Compound	Symmetry	Case	observed	Functional	Remark	Result
KNiS2	No. 15	-	-	DFT (PBE)	-	lattice constant a 6.874 Å; lattice constant b 10.80 Å; lattice constant c 5.528 Å; density 2.841 g/cm³; mean distance to the nearest neighbour 2.444 Å; β of the conventional cell 112.7 °
aluminum nitride	No. 225	O_N center, 1 in 27	-	DFT (PBE)	-	lattice constant a 4.093 Å; mean distance from the doped site to its 6 nearest neighbours 2.112 Å; change in volume per atom 1.232 %
NbMoN2	No. 187	-	-	DFT (PBEsol)	-	lattice constant a 2.898 Å; lattice constant c 11.31 Å; density 8.757 g/cm³; mean distance to the nearest neighbour 2.186 Å; shortest distance between two atoms 2.171 Å
In2CO	No. 156	-	-	DFT (PBEsol)	-	lattice constant a 3.662 Å; lattice constant c 5.629 Å; density 6.545 g/cm³; mean distance to the nearest neighbour 2.184 Å; mean distance from In to its 4 nearest neighbours 2.204 Å
HfZrN2	No. 141	-	-	DFT (PBEsol)	-	lattice constant a 4.524 Å; lattice constant c 9.043 Å
Sc3InN4	No. 65	Ge_N center (next to 2 In and 4 Sc), 1 in 16	-	DFT (LDA)	-	lattice constant a 6.390 Å; lattice constant b 9.177 Å; lattice constant c 3.214 Å; mean distance from the doped site to its 6 nearest neighbours 2.457 Å; change in volume per atom 5.091 %
Ta2HfAlC2	P-6m2	Sn substituting for Al (next to 6 Al and 6 Ta), 1 in 6	-	DFT (PBE)	-	lattice constant a 3.199 Å; lattice constant c 19.22 Å; mean distance from the doped site to its 12 nearest neighbours 3.066 Å; change in volume per atom 0.975 %
Li2BaSrH6	No. 123	O_H center (site 3 of 3), 16.7% O	-	DFT (PBEsol)	-	lattice constant a 3.692 Å; lattice constant c 8.541 Å; mean distance from the doped site to its 2 nearest neighbours 1.861 Å; change in volume per atom 1.262 %
YSc2InN4	No. 12	-	-	DFT (PBE)	-	lattice constant a 10.96 Å; lattice constant b 3.308 Å; lattice constant c 5.677 Å
O3-sodium cobalt oxide	No. 166	Cl_O center, 12.5% Cl	-	DFT (PBE)	doubtful: the run may have ended in a false, metastable or unconverged electronic or spin state	lattice constant a 3.097 Å; lattice constant c 16.77 Å; mean distance from the doped site to its 3 nearest neighbours 2.418 Å; change in volume per atom 19.02 %
Mo2SSe3	No. 156	As_Se center (site 2 of 3), 1 in 12	-	PBE+D3(BJ)	-	lattice constant a 3.251 Å; lattice constant c 12.37 Å; mean distance from the doped site to its 3 nearest neighbours 2.521 Å; change in volume per atom -1.078 %
Ge3Sn	No. 164	P_Sn center, 1 in 8	-	DFT (PBEsol)	-	lattice constant a 4.156 Å; lattice constant c 13.55 Å; mean distance from the doped site to its 4 nearest neighbours 2.500 Å; change in volume per atom -1.463 %
MgO	Pm-3n	-	MgO (periclase, Fm-3m): density 3.58 g/cm³ (298 K)	DFT (PBE)	-	lattice constant a 5.627 Å; density 2.254 g/cm³; mean distance to the nearest neighbour 1.989 Å; shortest distance between two atoms 1.989 Å
Ti2Pd3Si2	No. 160	-	-	DFT (PBEsol)	-	lattice constant a 4.185 Å; lattice constant c 21.32 Å
FeNi2O4	No. 227	-	-	DFT (PBEsol)	doubtful	lattice constant a 8.010 Å; density 6.131 g/cm³; mean distance to the nearest neighbour 1.848 Å; mean distance from Ni to its 6 nearest neighbours 1.965 Å
TaWS2Se2	No. 156	Br_S center (next to 3 W), 1 in 8	-	PBE+D3(BJ)	-	lattice constant a 3.294 Å; lattice constant c 12.30 Å; mean distance from the doped site to its 3 nearest neighbours 2.608 Å; change in volume per atom -0.196 %
Ru11Pt	Pmm2	Fe substituting for Ru (site 1 of 7), 9.09% Fe	-	DFT (PBE)	-	lattice constant a 2.717 Å; lattice constant b 12.89 Å; lattice constant c 4.709 Å; mean distance from the doped site to its 12 nearest neighbours 2.676 Å; change in volume per atom -1.169 %
SnSiGe2	No. 156	Sb_Ge center (next to 1 Ge and 3 Sn), 1 in 18	-	DFT (PBEsol)	-	lattice constant a 4.125 Å; lattice constant c 6.830 Å; mean distance from the doped site to its 4 nearest neighbours 2.734 Å; change in volume per atom 1.350 %
orthorhombic chromium vanadate	No. 63	-	a = 5.589, b = 8.252, c = 5.993 Å (on the paper's own axes)	DFT (r2SCAN)	-	lattice constant a 5.560 Å; lattice constant b 8.245 Å; lattice constant c 6.038 Å
trigonal tellurium	-	-	a = 4.457, c = 5.927 Å (A8 (Se type), hexagonal, 298 K)	DFT (PBE)	-	lattice constant a 4.509 Å; lattice constant c 5.941 Å
K2NiO2	No. 139	Sr_K center, under -1% of biaxial strain in the (001) plane, 1 in 10	-	DFT (PBEsol)	-	lattice constant a 3.879 Å; lattice constant c 12.56 Å; mean distance from the doped site to its 5 nearest neighbours 2.515 Å; change in volume per atom -1.009 %
HfSnS4	No. 10	Nb_Hf center, under +1.5% of biaxial strain in the (100) plane ({0001} on the underlying hexagonal axes), 1 in 4	-	PBE+D3(BJ)	-	lattice constant a 5.694 Å; lattice constant b 3.679 Å; lattice constant c 6.453 Å; mean distance from the doped site to its 6 nearest neighbours 2.487 Å; change in volume per atom -0.479 %
lithium fluoride	No. 139	under +0.5% of biaxial strain in the (001) plane	-	DFT (PBE)	-	lattice constant a 2.885 Å; lattice constant c 4.051 Å
Ti2SeS	No. 44	Nb_Ti center, 1 in 16	-	DFT (PBE)	-	lattice constant a 3.350 Å; lattice constant b 6.629 Å; lattice constant c 5.805 Å; mean distance from the doped site to its 6 nearest neighbours 2.572 Å; change in volume per atom 0.281 %